DFT results

## C40 niobium digermanide
MACE-MPA-0 (machine-learned potential) results
cell volume per atom: 16 Å³ per atom

## ordered Si0.75Ge0.25O2 (P3m1, trigonal)
GGA-PBE results
cell volume per atom: 19 Å³ per atom

## AlSb (F-43m)
GGA-PBE results
cell volume per atom: 30 Å³ per atom
measured: volume = 28.86 Å³/atom (diffraction)

## AlGa3P4 (P-43m)
MACE-MPA-0 (machine-learned potential) results
cell volume per atom: 21 Å³ per atom